Simulation summary

DFT (r2SCAN) gives Y4Rh2IrCu [P4/mmm] a ⟨V$_{Bader}$⟩(Y) of 14.8 Å³, a ⟨V$_{Bader}$⟩(Rh) of 26.2 Å³, a ⟨V$_{Bader}$⟩(Ir) of 27.9 Å³ and a ⟨V$_{Bader}$⟩(Cu) of 21.9 Å³.

DFT (r2SCAN) predicts that MnPdCu$_{4}$ intermetallic [C2/m] has an electric field gradient (EFG) V$_{zz}$ at manganese nuclei of -1.26 ×10²¹ V/m², a Mn quadrupolar asymmetry parameter η$_{Q}$ of 0.24, a magnitude of C$_{Q}$(Mn) of 10.1 MHz, a position of the highest-frequency peak in the manganese NQR spectrum of 2.98 MHz, an electric field gradient (EFG) V$_{zz}$ at palladium nuclei of 3.81 ×10²¹ V/m² and a Pd quadrupolar asymmetry parameter η$_{Q}$ of 0.62.

DFT (r2SCAN) gives CaZrAs$_{2}$O$_{8}$ [I$\bar{4}$m2] a ⟨V$_{Bader}$⟩(Ca) of 10.4 Å³, a ⟨V$_{Bader}$⟩(Zr) of 10.1 Å³, a ⟨V$_{Bader}$⟩(As) of 7.6 Å³ and a ⟨V$_{Bader}$⟩(O) of 14.1 Å³.

r²SCAN+U predicts that CeMoF6 [P312] has a magnetisation μ$_{0M}$ of 0.35 T.

DFT (r2SCAN) gives Mg$_{2}$Pt$_{2}$Sn intermetallic [Immm] a ρλ product along the least favorable axis of 19.8 ×10⁻¹⁶ Ω m².

r²SCAN+rVV10 gives CeRbTeS [R3m] an electron mass m* in the basal (ab) plane of 16 m_0.

DFT (r2SCAN) predicts that ZrHfAsP [P6$_{3}$mc] has a shear elastic modulus of 85.0 GPa, a tensile modulus of 212 GPa, a ν of 0.25, a density of 8.17 g/cm^3, a bulk modulus of 139 GPa and an A^U of 0.59.

DFT (r2SCAN) predicts that magnesium aluminum oxide spinel [Fd$\bar{3}$m] has a ∂E$_{g}$/∂p of 49.8 meV/GPa, a calculated bandgap volume deformation potential α$_{V}$ of -10.0 eV, a calculated V(∂E$_{g}$^dir/∂V) of -9.99 eV and a bulk modulus of 201 GPa. Measurements on it find a bulk modulus of 192 GPa (spinel, single crystal, 300 K, high-pressure single-crystal X-ray diffraction).

DFT (r2SCAN) predicts that Ag3Bi4O12 [Im-3] has a DOS at E$_{F}$ with SOC of 0.25 per eV per atom.

DFT (r2SCAN) predicts that strontium magnesium iridium boride (SrMg$_{2}$Ir$_{2}$B) [P4/mmm] has a magnitude of C$_{Q}$(Mg) of 7.59 MHz, a position of the highest-frequency peak in the magnesium NQR spectrum of 2.28 MHz, an electric field gradient (EFG) V$_{zz}$ at boron nuclei of 2.20 ×10²¹ V/m², a B quadrupolar asymmetry parameter η$_{Q}$ of 0.00, a magnitude of C$_{Q}$(B) of 2.16 MHz and a position of the highest-frequency peak in the boron NQR spectrum of 1.08 MHz.

DFT (r2SCAN) predicts that Mg$_{5}$PtIn intermetallic [P4/mmm] has an absorption cross section per unit volume of a small sphere in water from 400 to 700 nm of 14 μm²/μm³ and an absorption cross section per unit volume of a small sphere in water from 700 to 1350 nm of 3.9 μm²/μm³.

r²SCAN+rVV10 shifted to the HSE06 gap gives palladium gallium iodide (PdGa$_{2}$I$_{8}$) [C2/m] a n(0) of 2.29, a high-frequency relative permittivity of 5.26, an index of refraction at 589 nm of 2.78, a birefringence in the long-wavelength limit of 0.315, a birefringence at 589 nm of 0.873 and an absorption threshold for vertical transitions at α = 1 μm⁻¹ of 2.09 eV.

DFT (r2SCAN) predicts that Ca2Fe2N3 [C2/m] has a conduction-band effective mass of 1.90 m_0.

DFT (r2SCAN) gives Mg2Au4Zn [C2/m] an interband ε$_{2}$ averaged over 800–2500 nm of 41.

r²SCAN+SOC predicts that potassium palladium selenide (KPd$_{2}$Se$_{3}$) [R$\bar{3}$m] has a spin-orbit-induced spin splitting in the valence band of 0.00 meV, a valence-band spin-splitting coefficient α of 0.00 eV Å, a conduction-electron spin splitting of 0.00 meV and a coefficient α of the linear-in-k spin splitting in the conduction band of 0.00 eV Å.

DFT (r2SCAN) predicts that Cr$_{2}$Ni$_{5}$Rh$_{2}$ intermetallic [C2/m] has an electric field gradient (EFG) V$_{zz}$ at chromium nuclei of 1.57 ×10²¹ V/m², a Cr quadrupolar asymmetry parameter η$_{Q}$ of 0.67, a magnitude of C$_{Q}$(Cr) of 5.71 MHz, a position of the highest-frequency peak in the chromium NQR spectrum of 3.06 MHz, an electric field gradient (EFG) V$_{zz}$ at rhodium nuclei of -2.05 ×10²¹ V/m² and a Rh quadrupolar asymmetry parameter η$_{Q}$ of 0.98.